Relaxed structures from a DFT study of B on Mo's site in MoO3 (Pnma)

They can include metastable forms and reference structures, such as a clean host or a free molecule. Learned potentials proposed many of the starting structures, and made any amorphous part.

A periodic cell (BMo31O96, charge -3), relaxed in r2SCAN+rVV10 with forces of up to 0.54 eV/Å left:
128
Lattice="0 7.3568 -7.8071 0 -7.3568 -7.8071 -13.7642 0 0" pbc="T T T"
B -11.536 0.908 -14.511
Mo -5.432 0.92 -13.965
O -3.777 0.921 -13.852
O -5.95 -0.92 -13.656
O -1.207 -0.941 -13.744
O -12.421 0.912 -13.559
O -7.821 0.919 -13.646
O -9.988 -0.986 -13.463
Mo -8.338 -0.928 -13.358
Mo -1.436 -0.916 -12.035
Mo -1.436 2.755 -12.035
O -3.108 -0.892 -11.884
O -3.108 2.73 -11.883
O -5.684 -2.766 -11.783
O -5.658 0.922 -11.794
O -0.907 0.919 -11.765
O -0.95 -2.757 -11.724
O -12.866 -0.93 -11.724
O -12.862 2.766 -11.728
O -10.643 -2.779 -11.564
O -8.068 -0.928 -11.629
O -10.614 0.917 -11.551
O -8.069 2.769 -11.631
Mo -12.316 -2.769 -11.454
Mo -12.289 0.919 -11.503
Mo -5.435 -2.76 -10.057
Mo -5.439 0.921 -10.063
Mo -5.436 4.601 -10.057
O -1.198 -4.586 -9.874
O -3.781 -2.748 -9.921
O -1.263 -0.885 -9.874
O -3.787 0.919 -9.897
O -1.259 2.724 -9.875
O -3.781 4.587 -9.921
O -5.964 -0.919 -9.758
O -12.569 0.918 -9.765
O -7.798 0.92 -9.767
O -5.964 2.758 -9.752
O -5.962 -4.597 -9.745
O -7.805 -2.765 -9.749
O -12.573 -2.732 -9.736
O -12.572 4.57 -9.739
O -7.804 4.605 -9.749
O -10.001 -4.614 -9.614
O -9.986 -0.928 -9.633
O -9.986 2.767 -9.634
Mo -8.337 -0.925 -9.463
Mo -8.337 2.764 -9.462
Mo -8.359 -4.607 -9.442
Mo -1.345 -4.615 -8.139
Mo -1.455 -0.911 -8.143
Mo -1.453 2.75 -8.144
Mo -1.344 6.455 -8.138
O -5.703 -6.44 -7.879
O -3.014 -4.456 -7.915
O -5.645 -2.751 -7.882
O -12.902 -0.895 -7.855
O -3.125 -0.903 -7.946
O -5.667 0.916 -7.882
O -12.903 2.734 -7.856
O -3.123 2.744 -7.948
O -5.647 4.596 -7.882
O -3.014 6.297 -7.92
O -1.118 -6.436 -7.831
O -12.986 -4.46 -7.809
O -0.949 -2.684 -7.819
O -0.936 0.92 -7.804
O -0.945 4.523 -7.82
O -12.981 6.301 -7.808
O -8.109 -4.595 -7.713
O -10.701 -2.816 -7.725
O -8.1 -0.912 -7.734
O -10.671 0.922 -7.739
O -8.103 2.753 -7.732
O -10.701 4.652 -7.724
O -8.108 6.435 -7.713
Mo -12.343 0.921 -7.561
O -10.597 -6.441 -7.512
Mo -12.377 -2.807 -7.515
Mo -12.377 4.646 -7.514
Mo -5.434 -2.753 -6.15
Mo -5.437 0.92 -6.155
Mo -5.433 4.595 -6.151
O -3.786 -2.727 -5.958
O -3.785 0.919 -5.99
O -3.785 4.57 -5.962
O -5.951 -4.596 -5.855
O -1.206 -4.579 -5.936
O -7.785 -2.752 -5.862
O -1.26 -0.902 -5.934
O -7.803 0.919 -5.85
O -1.258 2.742 -5.935
O -5.97 2.754 -5.851
O -7.784 4.592 -5.86
O -12.552 -2.712 -5.755
O -5.972 -0.914 -5.845
O -12.543 0.92 -5.836
O -12.552 4.549 -5.754
O -9.99 -4.536 -5.658
O -9.991 -0.934 -5.737
O -9.991 2.773 -5.734
Mo -8.339 -4.591 -5.552
Mo -8.343 -0.921 -5.554
Mo -8.343 2.759 -5.554
Mo -1.441 -0.916 -4.21
Mo -1.442 2.756 -4.211
O -5.686 -2.757 -3.975
O -3.107 -0.896 -4.013
O -5.648 0.922 -3.969
O -3.109 2.736 -4.018
O -0.949 -2.76 -3.917
O -12.884 -0.926 -3.927
O -0.925 0.92 -3.917
O -12.882 2.764 -3.925
O -10.642 -2.733 -3.759
O -8.119 -0.923 -3.824
O -10.627 0.917 -3.788
O -8.116 2.763 -3.824
Mo -12.315 -2.749 -3.65
Mo -12.308 0.918 -3.602
Mo -5.437 0.921 -2.238
O -1.192 -0.93 -2.065
O -7.797 0.92 -1.952
O -3.787 0.922 -2.039
O -5.961 -0.919 -1.944
O -12.539 0.919 -1.945
O -10 -0.904 -1.806
Mo -8.358 -0.91 -1.635

A periodic cell (BMo31O96, charge -1), relaxed in r2SCAN+rVV10 with forces of up to 0.32 eV/Å left:
128
Lattice="0 7.3568 -7.8071 0 -7.3568 -7.8071 -13.7642 0 0" pbc="T T T"
B -12.529 0.509 -14.739
Mo -5.411 0.917 -13.969
O -3.755 0.902 -13.809
O -1.246 -0.951 -13.712
O -5.957 -0.921 -13.655
O -7.749 0.919 -13.661
O -9.959 -0.837 -13.611
Mo -8.31 -0.914 -13.38
O -12.632 0.753 -13.437
Mo -1.435 -0.936 -11.985
Mo -1.447 2.748 -11.985
O -5.669 -2.767 -11.791
O -3.095 -0.932 -11.798
O -5.626 0.923 -11.787
O -3.107 2.747 -11.801
O -0.919 -2.782 -11.675
O -0.944 0.907 -11.672
O -12.84 2.786 -11.662
O -10.643 -2.746 -11.561
O -12.879 -0.992 -11.594
O -8.133 -0.929 -11.648
O -10.648 0.888 -11.588
O -8.099 2.765 -11.645
Mo -12.312 0.914 -11.505
Mo -12.303 -2.788 -11.363
Mo -5.426 -2.762 -10.065
Mo -5.43 0.919 -10.057
Mo -5.429 4.594 -10.067
O -3.771 -2.762 -9.917
O -3.779 0.925 -9.853
O -3.774 4.58 -9.917
O -1.22 -4.658 -9.837
O -5.951 -4.6 -9.758
O -7.803 -2.766 -9.759
O -1.199 -0.955 -9.814
O -5.965 -0.922 -9.772
O -7.799 0.917 -9.781
O -5.971 2.757 -9.756
O -1.186 2.788 -9.818
O -7.804 4.602 -9.759
O -12.561 0.908 -9.735
O -12.524 4.741 -9.655
O -9.975 -4.673 -9.611
O -12.492 -2.866 -9.63
O -9.984 -0.934 -9.602
O -9.982 2.768 -9.637
Mo -8.321 -4.611 -9.468
Mo -8.327 -0.923 -9.463
Mo -8.328 2.758 -9.467
Mo -1.441 -4.633 -8.11
Mo -1.394 -0.946 -8.091
Mo -1.377 2.787 -8.092
Mo -1.453 6.462 -8.111
O -3.113 6.35 -7.981
O -5.641 -6.448 -7.888
O -3.103 -4.529 -7.929
O -5.64 -2.749 -7.887
O -3.056 -0.98 -7.928
O -5.685 0.91 -7.884
O -3.038 2.834 -7.915
O -5.643 4.598 -7.887
O -12.089 -5.784 -7.787
O -0.831 -2.804 -7.803
O -12.81 -0.936 -7.83
O -0.917 0.922 -7.827
O -10.626 0.95 -7.75
O -12.815 2.811 -7.845
O -0.818 4.65 -7.803
O -1.065 -6.449 -7.747
O -12.926 -4.634 -7.655
O -8.079 -4.621 -7.74
O -10.616 -2.852 -7.666
O -8.076 -0.914 -7.74
O -8.101 2.75 -7.739
O -10.636 4.617 -7.66
O -8.037 6.455 -7.743
Mo -12.291 0.96 -7.64
O -12.698 6.608 -7.552
Mo -12.273 -2.758 -7.487
Mo -12.294 4.699 -7.481
Mo -5.425 -2.757 -6.157
Mo -5.432 0.917 -6.161
Mo -5.428 4.596 -6.158
O -3.773 -2.747 -5.973
O -3.774 0.913 -6.028
O -3.776 4.603 -5.976
O -5.943 -4.6 -5.865
O -1.251 -4.599 -5.898
O -7.794 -2.766 -5.875
O -1.216 -0.963 -5.945
O -12.549 0.921 -5.912
O -7.802 0.917 -5.85
O -5.961 2.756 -5.862
O -1.172 2.791 -5.939
O -7.795 4.602 -5.875
O -12.475 -2.759 -5.761
O -9.979 -0.944 -5.768
O -5.968 -0.92 -5.846
O -12.5 4.587 -5.765
O -9.966 -4.674 -5.748
O -9.982 2.778 -5.733
Mo -8.314 -4.607 -5.567
Mo -8.33 -0.926 -5.564
Mo -8.33 2.759 -5.564
Mo -1.422 -0.935 -4.215
Mo -1.42 2.746 -4.214
O -3.084 2.737 -4.07
O -5.67 -2.769 -3.985
O -12.865 -0.975 -4.047
O -3.084 -0.919 -4.03
O -5.631 0.925 -3.988
O -0.915 0.907 -3.977
O -0.925 -2.767 -3.881
O -10.582 0.884 -3.858
O -12.843 2.762 -3.942
O -8.13 -0.935 -3.832
Mo -12.263 0.903 -3.761
O -8.102 2.77 -3.836
O -10.638 -2.735 -3.739
Mo -12.302 -2.73 -3.585
Mo -5.414 0.92 -2.259
O -12.586 0.707 -2.131
O -3.76 0.927 -2.079
O -5.942 -0.921 -1.968
O -1.196 -0.893 -2.025
O -7.76 0.917 -1.979
Mo -8.32 -0.91 -1.656
O -9.978 -0.843 -1.747

A periodic cell (BMo31O96, charge +1, atomic moments summing to 1.7 μB), relaxed in r2SCAN+rVV10 with forces of up to 0.48 eV/Å left:
128
Lattice="0 7.3568 -7.8071 0 -7.3568 -7.8071 -13.7642 0 0" pbc="T T T"
O -11.434 0.796 -14.552
Mo -5.431 0.922 -13.958
O -1.101 -0.83 -13.756
O -12.359 0.929 -13.757
O -3.777 0.943 -13.766
O -5.949 -0.924 -13.651
O -7.772 0.915 -13.647
O -9.953 -0.933 -13.497
Mo -8.294 -0.929 -13.337
Mo -1.411 -0.928 -12.048
Mo -1.426 2.733 -12.049
O -3.07 -0.907 -11.927
O -3.074 2.743 -11.856
O -5.637 -2.761 -11.789
O -0.917 -2.761 -11.75
O -5.68 0.924 -11.784
O -12.84 2.697 -11.76
O -12.81 -0.881 -11.731
O -0.841 0.916 -11.702
O -8.08 -0.925 -11.613
O -10.68 0.928 -11.565
O -8.115 2.761 -11.621
Mo -12.274 -2.754 -11.467
O -10.616 -2.768 -11.516
Mo -12.324 0.909 -11.292
Mo -5.429 -2.754 -10.062
Mo -5.438 0.922 -10.063
Mo -5.425 4.601 -10.05
O -3.771 -2.731 -9.886
O -3.777 0.91 -9.927
O -1.217 2.741 -9.853
O -3.768 4.614 -9.859
O -5.946 -4.594 -9.752
O -1.343 -4.508 -9.799
O -5.972 -0.921 -9.756
O -1.232 -0.923 -9.836
O -7.806 -2.764 -9.747
O -12.6 -2.713 -9.741
O -7.788 0.923 -9.746
O -5.963 2.762 -9.748
O -12.515 4.478 -9.721
O -7.809 4.602 -9.746
O -9.974 -4.682 -9.571
O -9.979 -0.889 -9.606
O -12.494 0.91 -9.577
O -9.985 2.736 -9.6
Mo -8.311 -4.61 -9.44
Mo -8.319 -0.917 -9.441
Mo -8.326 2.76 -9.437
B -13.174 -5.81 -8.602
O -0.646 -6.345 -8.072
Mo -1.592 -4.494 -8.068
Mo -1.49 -0.88 -8.115
Mo -1.47 2.729 -8.129
Mo -1.251 6.39 -8.144
O -12.897 -4.609 -8.013
O -3.143 -0.852 -7.962
O -3.125 2.69 -7.97
O -5.633 -6.444 -7.878
O -3.239 -4.6 -7.912
O -5.657 -2.751 -7.877
O -5.645 0.913 -7.879
O -5.671 4.602 -7.881
O -2.885 6.628 -7.893
O -1.016 -2.735 -7.751
O -12.838 -0.929 -7.777
O -0.903 0.907 -7.796
O -12.857 2.711 -7.753
O -0.99 4.541 -7.781
O -12.88 6.255 -7.84
O -8.062 -4.607 -7.72
O -10.669 -2.776 -7.73
O -8.094 -0.919 -7.718
O -8.099 2.757 -7.713
O -10.625 4.629 -7.674
O -8.083 6.448 -7.711
Mo -12.321 -2.777 -7.581
O -10.66 0.93 -7.591
Mo -12.312 0.926 -7.461
Mo -12.284 4.616 -7.477
Mo -5.431 -2.752 -6.154
Mo -5.43 0.919 -6.153
Mo -5.416 4.598 -6.162
O -1.235 -4.719 -5.996
O -3.769 -2.744 -5.993
O -3.773 0.907 -5.973
O -3.754 4.604 -6.037
O -12.55 -2.847 -5.853
O -1.227 -0.884 -5.928
O -1.239 2.708 -5.92
O -5.952 2.759 -5.851
O -9.957 -4.617 -5.754
O -5.964 -4.592 -5.849
O -7.784 -2.758 -5.845
O -5.97 -0.92 -5.84
O -7.79 0.919 -5.842
O -7.781 4.592 -5.843
O -9.98 -0.928 -5.719
O -12.554 0.898 -5.691
O -9.979 2.753 -5.692
O -12.508 4.546 -5.705
Mo -8.302 -4.6 -5.542
Mo -8.32 -0.923 -5.539
Mo -8.318 2.757 -5.537
Mo -1.456 -0.922 -4.205
Mo -1.479 2.753 -4.204
O -3.134 2.768 -4.059
O -5.638 -2.763 -3.969
O -0.89 -2.798 -3.985
O -3.107 -0.947 -4.033
O -5.658 0.92 -3.975
O -12.818 -0.928 -3.868
O -12.829 2.72 -3.856
O -10.651 -2.785 -3.803
O -8.115 -0.919 -3.812
O -10.649 0.887 -3.76
O -0.942 0.913 -3.842
O -8.094 2.757 -3.811
Mo -12.299 0.903 -3.709
Mo -12.304 -2.805 -3.626
Mo -5.423 0.918 -2.253
O -1.141 -1.018 -2.071
O -3.762 0.91 -2.1
O -5.963 -0.921 -1.947
O -7.763 0.917 -1.945
O -9.983 -0.845 -1.771
O -12.54 0.991 -1.839
Mo -8.323 -0.913 -1.627

A periodic cell (BMo31O96, charge +3), relaxed in r2SCAN+rVV10 with forces of up to 0.44 eV/Å left:
128
Lattice="0 7.3568 -7.8071 0 -7.3568 -7.8071 -13.7642 0 0" pbc="T T T"
O -10.636 0.018 -14.796
O -11.918 0.075 -14.683
Mo -5.447 0.96 -13.955
O -1.101 -0.806 -13.761
O -3.791 0.9 -13.802
O -7.804 0.922 -13.654
O -6.105 -0.912 -13.644
O -10.087 -0.758 -13.619
Mo -8.193 -0.911 -13.413
Mo -1.412 -0.911 -12.038
Mo -1.44 2.771 -12.023
O -3.066 -0.887 -11.919
O -5.693 -2.735 -11.799
O -5.689 0.921 -11.795
O -3.086 2.751 -11.822
O -0.901 -2.736 -11.733
O -12.842 -0.873 -11.743
O -8.263 -0.948 -11.712
O -10.784 0.938 -11.689
O -0.835 0.938 -11.695
O -12.861 2.723 -11.74
O -8.147 2.771 -11.636
O -10.642 -2.702 -11.539
Mo -12.298 -2.726 -11.4
Mo -12.393 0.926 -11.258
Mo -5.455 -2.744 -10.069
Mo -5.459 0.936 -10.065
Mo -5.449 4.615 -10.056
O -3.797 -2.709 -9.917
O -3.802 0.923 -9.908
O -3.795 4.626 -9.863
O -5.974 -4.58 -9.753
O -1.316 -4.505 -9.768
O -6.026 -0.909 -9.773
O -1.227 -0.897 -9.828
O -7.806 0.916 -9.772
O -5.992 2.77 -9.752
O -1.189 2.77 -9.825
O -12.569 -2.707 -9.681
O -7.829 -2.741 -9.739
O -12.493 4.532 -9.657
O -7.84 4.604 -9.736
O -9.996 -4.645 -9.57
O -9.986 -0.873 -9.613
O -10.004 2.704 -9.61
O -12.434 0.9 -9.54
Mo -8.333 -4.596 -9.437
Mo -8.33 -0.908 -9.397
Mo -8.345 2.752 -9.437
B -13.171 -5.794 -8.533
Mo -1.497 -0.858 -8.106
Mo -1.433 2.77 -8.101
Mo -1.293 6.428 -8.098
O -0.645 -6.336 -8.004
Mo -1.605 -4.467 -8.042
O -3.148 -0.841 -7.964
O -5.688 -6.443 -7.865
O -12.857 -4.624 -7.908
O -3.254 -4.555 -7.917
O -5.656 -2.731 -7.876
O -5.673 0.922 -7.876
O -3.085 2.788 -7.947
O -5.701 4.625 -7.868
O -2.937 6.539 -7.939
O -0.903 0.935 -7.787
O -12.808 2.681 -7.753
O -0.834 4.602 -7.773
O -12.666 6.334 -7.822
O -8.084 -4.606 -7.717
O -10.663 -2.76 -7.66
O -1.012 -2.716 -7.739
O -12.842 -0.939 -7.744
O -8.137 -0.895 -7.682
O -8.128 2.745 -7.712
O -8.184 6.481 -7.726
O -10.544 4.507 -7.606
Mo -12.312 -2.796 -7.51
O -10.631 0.855 -7.537
Mo -12.202 4.469 -7.463
Mo -12.282 0.855 -7.419
Mo -5.426 -2.725 -6.153
Mo -5.431 0.923 -6.154
Mo -5.44 4.59 -6.153
O -1.261 -4.678 -5.97
O -3.768 -2.712 -5.986
O -3.774 0.929 -5.999
O -3.783 4.659 -6.022
O -5.961 -4.581 -5.851
O -7.813 -2.748 -5.852
O -1.242 -0.862 -5.905
O -1.21 2.75 -5.906
O -5.973 2.776 -5.854
O -7.862 4.62 -5.883
O -9.998 -4.627 -5.769
O -12.556 -2.811 -5.788
O -5.979 -0.905 -5.84
O -7.816 0.923 -5.82
O -12.547 0.905 -5.663
O -10.01 2.718 -5.665
O -12.474 4.563 -5.747
Mo -8.347 -4.567 -5.552
O -10.007 -0.93 -5.65
Mo -8.345 -0.92 -5.52
Mo -8.348 2.737 -5.535
Mo -1.456 -0.895 -4.181
Mo -1.469 2.768 -4.189
O -3.123 2.778 -4.055
O -5.658 -2.751 -3.975
O -3.103 -0.905 -3.99
O -5.654 0.935 -3.979
O -0.901 -2.766 -3.939
O -12.813 2.763 -3.856
O -10.66 -2.807 -3.778
O -12.8 -0.906 -3.827
O -8.092 -0.924 -3.801
O -0.92 0.942 -3.828
O -8.105 2.795 -3.819
Mo -12.301 0.929 -3.664
O -10.654 0.914 -3.718
Mo -12.306 -2.784 -3.583
Mo -5.447 0.928 -2.254
O -3.791 0.927 -2.066
O -1.092 -0.961 -2.018
O -7.806 0.928 -1.963
O -5.996 -0.909 -1.945
O -10.011 -0.885 -1.841
O -12.559 1.039 -1.804
Mo -8.353 -0.912 -1.669

A periodic cell (BMo31O96, charge -2, atomic moments summing to 0.8 μB), relaxed in r2SCAN+rVV10 with forces of up to 0.70 eV/Å left:
128
Lattice="0 7.3568 -7.8071 0 -7.3568 -7.8071 -13.7642 0 0" pbc="T T T"
B -11.618 0.933 -14.561
Mo -5.433 0.92 -13.967
O -3.776 0.92 -13.848
O -5.957 -0.921 -13.658
O -1.217 -0.941 -13.745
O -7.81 0.919 -13.651
O -12.483 0.929 -13.605
O -9.99 -0.95 -13.489
Mo -8.333 -0.926 -13.36
Mo -1.447 -0.918 -12.031
Mo -1.446 2.757 -12.03
O -3.113 -0.89 -11.876
O -3.112 2.729 -11.88
O -5.686 -2.764 -11.785
O -12.839 -0.918 -11.754
O -5.655 0.922 -11.794
O -0.896 0.918 -11.759
O -0.939 -2.751 -11.72
O -12.84 2.756 -11.744
O -10.634 -2.782 -11.564
O -8.083 -0.928 -11.634
O -10.636 0.917 -11.565
O -8.084 2.769 -11.634
Mo -12.303 -2.774 -11.453
Mo -12.305 0.917 -11.459
Mo -5.436 -2.759 -10.06
Mo -5.44 0.921 -10.063
Mo -5.436 4.599 -10.059
O -1.18 -4.582 -9.863
O -3.781 -2.745 -9.925
O -1.237 -0.889 -9.872
O -3.786 0.92 -9.892
O -1.242 2.724 -9.872
O -3.78 4.582 -9.924
O -5.97 -0.918 -9.759
O -7.8 0.92 -9.768
O -5.97 2.758 -9.753
O -5.963 -4.596 -9.748
O -7.804 -2.762 -9.748
O -12.565 -2.718 -9.73
O -12.566 0.914 -9.738
O -12.563 4.563 -9.729
O -7.804 4.601 -9.748
O -9.996 -4.611 -9.61
O -9.987 -0.922 -9.635
O -9.987 2.761 -9.633
Mo -8.336 -0.922 -9.457
Mo -8.335 2.761 -9.456
Mo -8.349 -4.605 -9.447
Mo -1.363 -4.613 -8.13
Mo -1.44 -0.916 -8.139
Mo -1.442 2.752 -8.139
Mo -1.365 6.451 -8.13
O -3.106 -0.916 -7.95
O -5.698 -6.439 -7.882
O -3.028 -4.462 -7.934
O -5.646 -2.751 -7.883
O -5.67 0.916 -7.882
O -3.107 2.751 -7.946
O -5.647 4.595 -7.883
O -3.031 6.304 -7.941
O -1.12 -6.438 -7.828
O -12.935 -4.484 -7.788
O -0.922 -2.697 -7.815
O -12.888 -0.894 -7.835
O -0.924 0.918 -7.801
O -12.889 2.732 -7.841
O -0.926 4.533 -7.816
O -12.937 6.32 -7.781
O -8.107 -4.602 -7.718
O -10.687 -2.805 -7.717
O -8.108 -0.911 -7.729
O -10.672 0.921 -7.719
O -8.107 2.751 -7.728
O -10.687 4.641 -7.713
O -8.106 6.442 -7.718
O -10.654 -6.431 -7.552
Mo -12.359 -2.804 -7.513
Mo -12.338 0.919 -7.525
Mo -12.36 4.64 -7.513
Mo -5.434 -2.753 -6.152
Mo -5.438 0.919 -6.155
Mo -5.432 4.595 -6.152
O -3.784 -2.731 -5.963
O -3.784 0.917 -5.994
O -3.782 4.575 -5.966
O -5.958 -4.596 -5.856
O -1.211 -4.58 -5.937
O -7.796 -2.756 -5.863
O -1.247 -0.906 -5.926
O -1.243 2.744 -5.926
O -5.973 2.756 -5.851
O -7.794 4.595 -5.863
O -5.976 -0.916 -5.846
O -12.535 0.922 -5.801
O -7.803 0.92 -5.845
O -9.991 -4.572 -5.683
O -12.546 -2.722 -5.748
O -9.993 -0.926 -5.727
O -9.993 2.765 -5.726
O -12.55 4.552 -5.748
Mo -8.333 -4.593 -5.554
Mo -8.342 -0.919 -5.551
Mo -8.342 2.757 -5.551
Mo -1.44 -0.915 -4.202
Mo -1.44 2.755 -4.203
O -5.687 -2.759 -3.977
O -3.103 -0.898 -4.012
O -5.648 0.922 -3.971
O -3.103 2.738 -4.019
O -0.939 -2.766 -3.913
O -12.86 -0.933 -3.917
O -0.916 0.919 -3.907
O -12.86 2.769 -3.911
O -10.634 -2.736 -3.758
O -8.117 -0.927 -3.822
O -10.616 0.918 -3.758
O -8.115 2.768 -3.823
Mo -12.302 -2.745 -3.646
Mo -12.295 0.917 -3.591
Mo -5.434 0.921 -2.241
O -1.174 -0.937 -2.054
O -7.798 0.92 -1.956
O -3.782 0.923 -2.047
O -5.961 -0.92 -1.945
O -12.55 0.913 -1.934
O -9.997 -0.907 -1.801
Mo -8.349 -0.913 -1.639

A periodic cell (BMo31O96, atomic moments summing to 0.8 μB), relaxed in r2SCAN+rVV10 with forces of up to 0.29 eV/Å left:
128
Lattice="0 7.3568 -7.8071 0 -7.3568 -7.8071 -13.7642 0 0" pbc="T T T"
Mo -5.435 0.918 -13.959
O -1.114 -0.876 -13.753
O -5.958 -0.927 -13.655
O -7.769 0.916 -13.668
O -3.787 0.935 -13.738
O -12.686 1.076 -13.72
O -9.977 -0.876 -13.559
Mo -8.326 -0.919 -13.363
Mo -1.411 -0.921 -12.044
Mo -1.426 2.75 -12.04
O -3.073 -0.93 -11.922
O -5.631 -2.766 -11.794
O -12.801 -0.895 -11.782
O -5.7 0.921 -11.788
O -12.828 2.73 -11.767
O -3.081 2.772 -11.848
O -0.902 -2.763 -11.745
O -0.877 0.921 -11.728
O -10.606 -2.763 -11.556
O -8.118 -0.92 -11.634
O -10.627 0.924 -11.615
O -8.127 2.755 -11.637
Mo -12.268 -2.739 -11.469
Mo -12.279 0.913 -11.402
Mo -5.426 -2.76 -10.064
Mo -5.44 0.917 -10.069
Mo -5.427 4.597 -10.055
O -3.78 0.902 -9.95
O -3.77 -2.752 -9.875
O -1.229 -0.913 -9.855
O -1.221 2.732 -9.855
O -5.948 -4.598 -9.758
O -1.305 -4.542 -9.848
O -7.803 -2.767 -9.765
O -5.97 -0.926 -9.767
O -7.797 0.918 -9.756
O -5.963 2.758 -9.755
O -7.808 4.598 -9.763
O -3.773 4.616 -9.85
O -12.553 -2.671 -9.745
O -12.479 0.905 -9.684
O -12.491 4.456 -9.716
O -9.976 -4.665 -9.569
O -9.986 -0.907 -9.612
O -9.988 2.742 -9.617
Mo -8.313 -4.609 -9.451
Mo -8.328 -0.922 -9.456
Mo -8.332 2.756 -9.451
B -12.885 -5.952 -8.164
Mo -1.47 -4.547 -8.119
Mo -1.473 -0.89 -8.132
Mo -1.473 2.728 -8.134
Mo -1.259 6.417 -8.128
O -0.581 -6.365 -7.958
O -12.946 -4.518 -7.989
O -3.13 -0.85 -7.966
O -3.13 2.651 -7.971
O -5.616 -6.448 -7.885
O -3.115 -4.718 -7.909
O -5.668 -2.757 -7.887
O -5.643 0.908 -7.887
O -5.688 4.601 -7.888
O -12.902 6.183 -7.869
O -2.895 6.673 -7.882
O -1.01 -2.734 -7.794
O -12.861 -0.92 -7.797
O -0.895 0.9 -7.8
O -12.887 2.706 -7.784
O -1.059 4.544 -7.801
O -8.055 -4.602 -7.731
O -10.666 -2.782 -7.707
O -8.096 -0.926 -7.731
O -8.104 2.755 -7.725
O -10.612 4.596 -7.667
O -8.07 6.439 -7.727
Mo -12.321 -2.76 -7.552
O -10.68 0.925 -7.624
Mo -12.276 4.569 -7.482
Mo -12.334 0.917 -7.426
O -11.99 -6.463 -7.032
Mo -5.428 -2.759 -6.163
Mo -5.435 0.916 -6.158
Mo -5.425 4.598 -6.168
O -3.764 4.604 -6.054
O -1.236 -4.623 -5.965
O -3.768 -2.756 -6.022
O -3.781 0.902 -5.969
O -5.965 -4.593 -5.856
O -7.799 -2.761 -5.851
O -1.214 -0.895 -5.932
O -7.787 0.915 -5.857
O -1.218 2.711 -5.935
O -5.958 2.759 -5.86
O -9.971 -4.643 -5.779
O -12.548 -2.771 -5.821
O -5.969 -0.926 -5.848
O -7.806 4.593 -5.85
O -9.984 -0.911 -5.721
O -12.525 0.902 -5.684
O -9.984 2.73 -5.697
O -12.515 4.494 -5.717
Mo -8.32 -4.607 -5.559
Mo -8.327 -0.923 -5.549
Mo -8.326 2.754 -5.547
Mo -1.428 -0.921 -4.208
Mo -1.45 2.758 -4.216
O -3.108 2.766 -4.072
O -5.63 -2.766 -3.977
O -3.082 -0.943 -4.032
O -5.673 0.919 -3.983
O -0.875 -2.768 -3.937
O -0.9 0.918 -3.85
O -10.64 -2.763 -3.808
O -12.824 -0.901 -3.801
O -8.115 -0.916 -3.821
O -12.839 2.72 -3.801
O -8.097 2.749 -3.819
O -10.675 0.918 -3.712
Mo -12.296 -2.792 -3.62
Mo -12.319 0.923 -3.508
Mo -5.422 0.915 -2.261
O -1.154 -0.962 -2.053
O -3.764 0.907 -2.128
O -5.963 -0.923 -1.957
O -7.772 0.915 -1.948
O -9.984 -0.862 -1.771
O -12.443 1.003 -1.682
Mo -8.325 -0.919 -1.64
